DFT results

PET-MAD-S 1.6 (machine-learned potential) predicts that CdHfRh4Zn2 (P4/mmm) has a volume of 14.8 Å³/atom.

rSCAN gives the scandium bismuth selenide Sc2BiSe (R3m) an electronic DOS in a window of about ±0.2 eV centered on the Fermi energy of 0.609 states/eV per atom and a mean Fermi speed of 3.204 10⁵ m/s.

GGA-PBEsol gives TiSiC2 (P6_3mc) (in the HfSiC2 lattice) (remark: doubtful) a one-third of the trace of the high-frequency dielectric tensor of 13.17 and a directionally averaged long-wavelength refractive index of 3.628.

RPA@r2SCAN predicts that the ruthenium silicide RuSi (P6_3/mmc) has a relative energy vs. the P4/nmm polymorph of 97.34 meV/atom.

rVV10 gives V4Nb2MoWTe16 (Amm2) a total magnetic moment per atom of 0.15 μB per atom.

GGA-PBEsol predicts that the rubidium lithium copper phosphide RbLiCuP (P2_1/m) has an electron band mass of 0.28 m₀.

HSE predicts that the copper chromium selenide CuCr5Se8 (F-43m) (under biaxial strain of -2.4% in the (001) plane) has a maximum local spin moment of 3.457 μB.

HSE gives BaSbO3 (C2/m) a mass per unit volume of 6.729 g/cm³, an average nearest-neighbor distance of 2.186 Å, a lattice parameter a of 10.36 Å, a b-axis lattice constant of 5.977 Å, a cell length c of 6.002 Å and a lattice angle β of the conventional cell of 125.3 deg.

HSEsol predicts that 2H-InAgO2 (P63/mmc) has a calculated Eg (direct) of 2.486 eV. As measured, InAgO2 (3-layer polytype, R-3m) has a smallest direct gap of 3.0 eV (powder, diffuse reflectance).

DFT-LDA predicts that Sr6SnO8 (Fm-3m) has a volume of 16.6 Å³/atom.

rVV10 gives RnF3 (P2_1/c) (in the XeF3 lattice) (remark: doubtful) a harmonic average of the effective mass of holes over crystal directions of 4.176 m₀.

PET-OMAD-S (machine-learned potential) predicts that the rubidium beryllium arsenide RbBe4As3 (P4/mmm) has an E_form of -0.26 eV atom⁻¹.

HSE predicts that TaCr3Al2C2 (P3m1) has a compression modulus of 209 GPa.

PET-OMat-S (machine-learned potential) gives intermetallic Ni2Au2Sn3 (Amm2) a lowest ω_opt(Γ) (< 0 if imaginary) of 16.71 1/cm.

HISS gives InCo2AsP (Fmm2) (in the MgCo2AsP lattice) a calculated band gap of 0.00 eV.

HSE06+D3(BJ) predicts that Lu2CCl2 (R-3m) (+2% uniaxial strain parallel to [1-100]) has a calculated band gap of 1.71 eV.

LDA+U predicts that TiP2O6F2 (P-3) (remark: doubtful) has an electron band mass of 1.91 m₀.

HSE gives ordered Cu2Al0.5In0.5S3 (Cm) (-2% uniaxial strain parallel to [001]) an electronic DOS in a window of about ±0.4 eV centered on the Fermi energy of 0.402 states/eV per atom, an elastic strain energy of 1.611 meV/atom and a σ (uniaxial, tension positive) of -1.304 GPa.

r2SCAN+D3(BJ) predicts that C4H12Br2CuN20 (P4nc) (in the C4H12Cl2CuN20 lattice) has a compression modulus of 29 GPa.

r2SCAN+D3(BJ) predicts that ordered ZrPtSe2.5Te1.5 (P3m1) (under biaxial strain of +2.4% in the (0001) plane) has a volume of 25.6 Å³/atom.

r²SCAN gives intermetallic BaSn (R-3m) a mass per unit volume of 5.067 g/cm³, an average nearest-neighbor distance of 3.617 Å, a lattice parameter a of 4.285 Å, a cell length c of 15.83 Å and a smallest separation between any tin atom and another atom of 3.617 Å.

GGA-PBEsol predicts that the barium vanadium oxide Ba5V5O14 (P-3m1) (+1.5% (0001) biaxial strain, out-of-plane dimension fixed) has an electronic DOS in a window of about ±0.4 eV centered on the Fermi energy of 0.402 states/eV per atom, a spin polarisation of the electronic states near the Fermi level of 51.14 % and a maximum local spin moment of 1.141 μB.

mTASK gives the titanium nickel gallium nitride Ti4NiGaN2 (P-6m2) (-1.5% [1-100] uniaxial strain, lateral dimensions fixed) an electronic DOS in a window of about ±0.2 eV centered on the Fermi energy of 0.579 states/eV per atom.

r²SCAN gives Ba3Bi2N7 (I4/mmm) an electronic DOS in a window of about ±0.4 eV centered on the Fermi energy of 1.063 states/eV per atom.

rVV10 predicts that C7H8O (P2_1) has a volume of 8.9 Å³/atom. When it is measured, the volume is 9.56 Å³/atom (210 K, diffraction).

r²SCAN predicts that a 2D sheet of hafnium tin selenide HfSn2Se6 has an average nearest-neighbor distance of 2.694 Å, an out-of-plane distance between the outermost atoms of 3.152 Å, a lattice parameter a of 3.808 Å, a b-axis lattice constant of 19.94 Å and a mean bond length between the Se site and its 3 nearest neighbours of 2.707 Å.

MACE-MPA-0 (machine-learned potential) predicts that Ni8Mg (I4/mmm) (on the lattice of Ni8Al) has a C44 of 124.0 GPa, a Voigt-Reuss-Hill Poisson ratio ν_VRH of 0.313, a speed of sound (longitudinal, polycrystalline) of 6.017 km/s, a transverse wave speed cT in a polycrystalline solid of 3.140 km/s and a Debye temperature derived from elastic moduli of 469.2 K.

r²SCAN gives MgGeS2 (P4/mmm) a compression modulus of 74 GPa.

r2SCAN+rVV10 predicts that ZrS2 (R-3m) has a calculated Eg (direct) of 1.887 eV.

PET-OMat-S (machine-learned potential) gives ordered In0.4Ga0.6P (Cm) a G_VRH of 39.94 GPa, a polycrystalline Young's modulus (Hill) of 100.1 GPa, a Voigt-Reuss-Hill Poisson ratio ν_VRH of 0.253, an empirical-model Hv of 6.031 GPa, a speed of sound (longitudinal, polycrystalline) of 5.304 km/s and a transverse wave speed cT in a polycrystalline solid of 3.050 km/s.

DFT-LDA gives SrZrNi2Sb2 (R3m) an electronic DOS in a window of about ±0.2 eV centered on the Fermi energy of 0.152 states/eV per atom.

rMGGAC predicts that the potassium ruthenium sulfide KRuS3 (R-3m) (remark: doubtful: the cells may differ in a second way, such as a distortion that only some of them made, so their differences needn't come from the stated change) has a 589 nm reflectivity of 32.48 %, an optical constant n at 589 nm of 2.373, an imaginary refractive index (589 nm) of 1.637, an optical constant n at 193 nm of 2.186 and an imaginary refractive index (193 nm) of 1.101.